Computed values

vdW-DF-C09 run on 2H-indium arsenide (remark: doubtful) finished: shear modulus (Hill average) = 20.40 GPa, Young's modulus (Hill average) = 54.46 GPa, elastic constant C11 = 82.23 GPa, elastic constant C12 = 49.84 GPa, elastic constant C13 = 31.19 GPa, elastic constant C33 = 105.9 GPa [measured: InAs (F-43m): shear modulus = 28 GPa, Young's modulus = 74 GPa]
revPBE run on orthorhombic PbCaO2 (Pmma) finished: shear modulus (Hill average) = 30.18 GPa, Young's modulus (Hill average) = 78.90 GPa, Poisson's ratio (Hill average) = 0.307, longitudinal speed of sound in a polycrystal = 3.987 km/s, transverse speed of sound in a polycrystal = 2.103 km/s
PW91 run on tetragonal tin (I4/mmm) (remark: doubtful) finished: shear modulus (Hill average) = 15.93 GPa, Young's modulus (Hill average) = 41.28 GPa, elastic constant C11 = 51.93 GPa, elastic constant C12 = 24.74 GPa, elastic constant C13 = 21.14 GPa, elastic constant C33 = 66.32 GPa [measured: Sn (I41/amd): shear modulus = 18.4 GPa (cast), Young's modulus = 55 GPa (298 K)]
r2SCAN run on B3 magnesium oxide finished: shear modulus (Hill average) = 46.35 GPa, Young's modulus (Hill average) = 124.3 GPa, elastic constant C11 = 158.3 GPa, elastic constant C12 = 115.6 GPa, elastic constant C44 = 77.34 GPa [measured: MgO (Fm-3m): shear modulus = 131 GPa, Young's modulus = 294.7 GPa (ceramic, 298 K, density 3.506 g/cm3)]
PET-OMat-S (machine-learned potential) run on tetragonal GaBP2 (P-4m2) finished: shear modulus (Hill average) = 75.78 GPa, Young's modulus (Hill average) = 185.0 GPa, elastic constant C11 = 214.8 GPa, elastic constant C12 = 39.49 GPa, elastic constant C13 = 69.55 GPa, elastic constant C33 = 208.7 GPa
MEAM (force field) run on bcc cobalt (remark: doubtful: the cell is unstable against strain in DFT) finished: shear modulus (Hill average) = 79.22 GPa, Young's modulus (Hill average) = 209.6 GPa, elastic constant C11 = 240.7 GPa, elastic constant C12 = 174.9 GPa, elastic constant C44 = 140.7 GPa, Poisson's ratio (Hill average) = 0.323 [measured: Co (P63/mmc): Young's modulus = 213 GPa; Co (phase not stated): Poisson's ratio = 0.31 (polycrystal, derived from measured elastic moduli); Co (ε, hexagonal, P63/mmc): shear modulus = 76 GPa]
PBE run on CuPt-ordered AlGaAs2 (R3m) finished: shear modulus (Hill average) = 40.25 GPa, Young's modulus (Hill average) = 99.91 GPa, Poisson's ratio (Hill average) = 0.241, Vickers hardness (empirical estimate) = 6.078 GPa, longitudinal speed of sound in a polycrystal = 5.221 km/s
PET-MAD-S 1.6 (machine-learned potential) run on trigonal GaAlB2N4 (P3m1) finished: shear modulus (Hill average) = 153.8 GPa, Young's modulus (Hill average) = 385.4 GPa, elastic constant C11 = 446.8 GPa, elastic constant C12 = 179.5 GPa, elastic constant C13 = 93.11 GPa, elastic constant C33 = 739.9 GPa
MACE-MPA-0 (machine-learned potential) run on Zr3GeSn2 (Cm) finished: shear modulus (Hill average) = 33.73 GPa, Young's modulus (Hill average) = 90.98 GPa, Poisson's ratio (Hill average) = 0.349, longitudinal speed of sound in a polycrystal = 4.437 km/s, transverse speed of sound in a polycrystal = 2.139 km/s, elastic Debye temperature = 255.8 K
PBE run on Cu2GaAlO4 (P-3m1) finished: shear modulus (Hill average) = 67.86 GPa, Young's modulus (Hill average) = 178.2 GPa, elastic constant C11 = 250.4 GPa, elastic constant C12 = 77.21 GPa, elastic constant C13 = 88.28 GPa
SevenNet-l3i5 (machine-learned potential) run on γ-Si3N4 (Fd-3m) finished: shear modulus (Hill average) = 238.9 GPa, Young's modulus (Hill average) = 583.0 GPa, energy relative to the P63/m structure = 147.6 meV/atom [measured: shear modulus = 247.5 GPa (cubic spinel (gamma), ceramic, Brillouin scattering), Young's modulus = 583.8 GPa (cubic spinel (gamma), ceramic, Brillouin scattering)]
PBEsol run on cubic CTiO4 (F-43m) finished: shear modulus (Hill average) = 34.60 GPa, Young's modulus (Hill average) = 95.85 GPa, elastic constant C11 = 169.1 GPa, elastic constant C12 = 124.2 GPa, elastic constant C44 = 46.30 GPa